Simulation summary

Calculations on Heusler Co2MnGa [Fm-3m] (+1.5% uniaxial strain along [111]) with GGA-PBEsol yield a net magnetic moment of 1.02 μB/atom. When unstrained Co2MnGa (L21 full Heusler (Cu2MnAl type), Fm-3m) is measured, the saturation moment per atom is 1.012 μB (magnetometry).
With r2SCAN+SOC, we obtain for famatinite Cu$_3$SbS$_4$ (+1.6% biaxial strain in the (100) plane) a volume of 19.6 Å³/atom. Measurements on unstrained Cu3SbS4 (I-42m) find a volume of 19.49 Å³/atom (diffraction).
With HSE, we obtain for In$_4$AlN$_2$Sb$_3$ [R3m] (on the lattice of In4AlN2As3) (remark: doubtful) a density of states within about 0.2 eV of the Fermi level of 0.119 states/eV per atom.
With GGA-PBEsol, we obtain for KNaPb2Br6 [R3] an elastic constant C13 of 16.62 GPa, an elastic constant C33 of 22.94 GPa, an elastic constant C44 of 7.61 GPa, a Poisson's ratio (Hill average) of 0.375, a longitudinal speed of sound in a polycrystal of 2.438 km/s and a transverse speed of sound in a polycrystal of 1.089 km/s.